crystal	symmetry	system	method	remark	cell volume per atom [Å3/atom]	experimental value
Al3AsSb2	P3m1, no. 156	under biaxial strain of +3% in the (11-20) plane	LDA	-	27.5	-
Ti3VO8	Cm, no. 8	under biaxial strain of +0.5% in the (001) plane	MACE-MPA-0 (machine-learned potential)	-	11.8	-
hafnium titanate	P-42_1m, no. 113	+1% [100] uniaxial strain	PBE	-	11.7	-
WZrSe4	P-6m2, no. 187	-	GFN1-xTB (tight binding)	-	21.3	-
AuReO4	I4_1/a, no. 88	-	r2SCAN	doubtful: it relaxed to a cell whose proportions differ from the given one's by over 8%	14.1	-
alpha-cadmium(II) sulfate	Pmn2_1, no. 31	-	PBEsol	-	12.3	volume = 12.12 Å³/atom (diffraction)
BiSb3Se2Te4	Cm, no. 8	+0.75% [010] uniaxial strain	PBE+D3(BJ)	-	30.2	-
HfTiSi2	Cmmm, no. 65	-	PBEsol	-	15.6	-
HfSi2C3	P3m1	-	PET-OMat-S (machine-learned potential)	-	12.4	-
Fe3Ni2	Fmmm, no. 69	under biaxial strain of -0.5% in the (001) plane	EAM (force field)	-	11.2	-
Hf3ZrSi4S4	I4mm, no. 107	under biaxial strain of -0.8% in the (100) plane	CHGNet 0.3.0+D3(BJ) (machine-learned potential)	-	16.3	-
InGaN2	Cm, no. 8	-	MACE-MPA-0 (machine-learned potential)	-	13.8	-
wurtzite InSb	P63mc	-	r2SCAN	-	35.2	InSb (F-43m): volume = 34.12 Å³/atom (diffraction)
In2AlAsSb2	P3m1	+1% biaxial strain in the (0001) plane	r2SCAN	-	31.5	-
Al2AsBi	P-4m2, no. 115	-	SevenNet-0+D3(BJ) (machine-learned potential)	-	26.7	-
t-hafnium dioxide	-	-	PBE	-	11.3	HfO2 (P21/c): volume = 11.53 Å³/atom (diffraction)